According to r²SCAN+rVV10, Sn3Te4 (R-3m) has a shear modulus of 10 GPa and a Young's modulus of elasticity of 28 GPa. At the r2SCAN level, Hf3Zr9O4 (R32) shows a density ρ of 8.31 g/cm³, a formation energy ΔEcp relative to the most competing phases of 2 meV/atom, a cohesive energy of 6.62 eV per atom and a N(EF) of 0.35 per eV per atom. According to the Bethe-Salpeter equation (on r²SCAN's bands), HfGe2O6 (C2/c) has a lowest singlet exciton binding energy from the Bethe–Salpeter equation of 0.884 eV, an E(S1) − E(T1) of 334.2 meV, a lowest bright exciton oscillator strength for optimally polarised light of 2.2 per nm³, a total oscillator strength per unit volume of the lowest-energy bright exciton of 0.73 per nm³, an energy of the first non-dark singlet exciton relative to the lowest singlet of 0.000 meV and a splitting between the lowest singlet and the lowest bright exciton of 386 meV. According to DD-RSH-CAM with spin-orbit coupling, MgHfO3 (R-3) has a calculated Eg^dir − Eg (DD-RSH-CAM) of 0.00 eV. According to r²SCANh, ferroelectric LiTaO3 (R3c) has a heat of formation of -2.96 eV per atom. In the lab, LiTaO3 (R3c) shows a formation enthalpy of -1416 kJ/mol (rhombohedral, powder, 298 K, oxide melt solution calorimetry with thermochemical cycle). According to Boltzmann equation in r²SCAN, with Ga's mass set to 27, GaSiO3 (P-31m) (temperature: 300, mass of: Ga, mass: 27.0) has an off-diagonal share of the phonon thermal conductivity at 300 K from r2SCAN Boltzmann transport with one atomic species assigned a different mass of 1.50 %, a 4-phonon to total scattering rate ratio τ_4ph⁻¹/τ_tot⁻¹ for heat-carrying modes with one element's mass rescaled (phonon BTE, r2SCAN, 300 K) of 2.9 %, a phonon MFP at 50% κL accumulation at 300 K from the r2SCAN BTE with the atomic mass of one element modified of 116.7 nm, an a-axis lattice thermal conductivity κ_lat at 300 K with mass substitution on one element (r2SCAN, phonon BTE) of 40.14 W/(m·K), a b-axis lattice thermal conductivity at 300 K (BTE, r2SCAN) with the atomic mass of one element changed of 40.14 W/(m·K) and a c-axis lattice thermal conductivity at 300 K from the Boltzmann transport equation in r2SCAN with the atomic mass of one element altered of 31.68 W/(m·K). At the r²SCAN+rVV10 level, Zn3BeSe4 (I-42m) shows a heat of formation of -0.85 eV per atom. At the r²SCAN+rVV10 level, Cu4TiTe4(100) (P-43m) (remark: may be polar) shows a surface energy σ of 1.09 J/m².